First-principles data

| Compound | Space group | System | experiment | Functional | Remark | Result |
|---|---|---|---|---|---|---|
| C (carbon) | Fd-3m | - | volume = 5.67 Å³/atom (303 K, diffraction) | rev-vdW-DF2 | - | V/N 5.7 Å³ per atom |
| ordered Sn0.25Ge0.75Se | Pm | - | - | DFT (PBEsol) | - | formation energy per atom -0.28 eV per atom |
| SnNbSr2O6 | P4/mmm | - | - | PW91 | - | minimum optical phonon frequency ω_min at the Γ point (imaginary modes negative) -116.9 cm-1 |
| In2Cd3GeO8 | Cm | - | - | MACE-MPA-0 (machine-learned potential) | - | V/N 14.2 Å³ per atom |
| TaHfSi2 | R-3m | -2% uniaxial strain parallel to [11-20] | - | DFT (PBEsol) | - | density of electronic states g(E) within roughly 0.2 eV on either side of the Fermi level 0.530 states/eV per atom; average electron speed at the Fermi level 4.700 10⁵ m/s; elastic strain energy 1.923 meV per atom; σ (uniaxial, tension positive) -1.692 GPa |
| In2Cd2O5 | - | 2D sheet | - | DFT (PBEsol) | - | electron affinity 6.81 eV |
| Si3Fe | Fm-3m | - | - | DFT (PBE) | - | density 4.660 g/cm^3; mean NN distance 2.531 angstrom; cell parameter a 5.845 angstrom; mean bond length between the Si site and its 8 nearest neighbours 2.531 angstrom |
| AlIn2As3 | I-4m2 | -2% uniaxial strain parallel to [110] | - | r2SCAN meta-GGA | without LO-TO splitting | highest optical phonon frequency at Γ 354 cm-1 |
| V2AgLiF8 | Cmcm | - | - | PBE+U | - | V/N 11.4 Å³ per atom |
| Hg2NiOF4 | Cmc21 | - | - | r2SCAN meta-GGA | - | net magnetic moment μ 0.25 Bohr magnetons per atom |
| BaZrTe3 | P63/mmc | - | - | DFT (PBEsol) | - | density of electronic states g(E) within roughly 0.2 eV on either side of the Fermi level 0.404 states/eV per atom |
| elemental silicon-II | - | - | Si (diamond cubic, Fd-3m): band gap = 1.12 eV (300 K, absorptance spectroscopy with Tauc analysis) | PBE+D3 | - | calculated band-gap energy 0.00 eV |
| BiCrSrBaSe6 | F-43m | - | - | MACE-MPA-0 (machine-learned potential) | - | formation energy per atom -0.82 eV per atom |
| antiperovskite SnSr3O | - | - | - | optB86b-vdW | - | V/N 26.9 Å³ per atom |
| Ga2B3N3P2 | Cm | at 5 GPa | - | GLLB-SC | - | hole conductivity effective mass (directional harmonic mean) 0.395 m_e |
| MnPS3 (manganese thiophosphate) | - | 2D sheet, in-plane ε_xx = ε_yy = +0.75% | - | DFT (PBE) | - | IP 5.34 eV |
| GeSi5 | P3m1 | ε_biax = +0.75% in the (0001) plane | - | PET-OMat-S (machine-learned potential) | - | minimum optical phonon frequency ω_min at the Γ point (imaginary modes negative) 87.44 cm-1 |
| HgSrPI | Pmm2 | in the unit cell of SrHgPBr | - | DFT (PBE) | - | minimum optical phonon frequency ω_min at the Γ point (imaginary modes negative) 28.85 cm-1 |
| In2NAs | P-4m2 | - | - | PET-OMAD-S (machine-learned potential) | - | V/N 21.2 Å³ per atom |
| In6MoTa | P4/mmm | - | - | DFT (PBE) | - | cell parameter a 4.228 angstrom; unit-cell parameter c 9.391 angstrom; density 9.553 g/cm^3; mean NN distance 2.990 angstrom; shortest Ta–X distance (X in the first shell) 2.990 angstrom; d_max from Ta to its first coordination shell 3.184 angstrom |
| rutile vanadium(IV) oxide | P42/mnm | - | volume = 9.77 Å³/atom (diffraction) | r2SCAN meta-GGA | - | V/N 9.6 Å³ per atom |
| geikielite (MgTiO3) | R-3 | - | refractive index = 2.19 (geikielite (hexagonal), mean index) | DFT (PBE) | - | minimum optical phonon frequency ω_min at the Γ point (imaginary modes negative) 215.6 cm-1; orientationally averaged electronic relative permittivity ε_r,∞ 4.701; direction-averaged n(0) 2.168; birefringence (n_e − n_o) -0.305 |
| In4PAsSb2 | Cm | +3% equibiaxial strain in (001), other strain components zero | - | DFT (PBEsol) | - | calculated band-gap energy 0.00 eV |
| ZnHfSb2 | R3m | - | - | PET-OMAD-S (machine-learned potential) | without LO-TO splitting | highest optical phonon frequency at Γ 186 cm-1 |